First-principles data

palladium cobalt silicide (PdCo3Si4) (No. 146) by MACE-MPA-0 (machine-learned potential) -> average volume per atom 11.5 Å³ per atom
3C-GeC by GFN1-xTB (tight binding) -> average volume per atom 12.4 Å³ per atom
Al2NP (No. 160) by MACE-MPA-0+D3(BJ) (machine-learned potential) -> average volume per atom 14.7 Å³ per atom
epsilon-Ni3N by SevenNet-0 (machine-learned potential) -> average volume per atom 9.9 Å³ per atom
wurtzite GaN (P63mc), +2% biaxial strain in the (0001) plane by PBEsol -> average volume per atom 11.7 Å³ per atom; vs experimental value: unstrained GaN (P63mc): volume = 11.52 Å³/atom (diffraction)
Ge4SeS3 (Pm-3m) by PBEsol (remark: doubtful) -> average volume per atom 19.7 Å³ per atom
AuMnV2O7 (C2) by PET-OMat-S (machine-learned potential) -> average volume per atom 13.7 Å³ per atom
CoAuGeSi (Pmn21), -1.2% biaxial strain in the (010) plane by PBEsol -> average volume per atom 14.5 Å³ per atom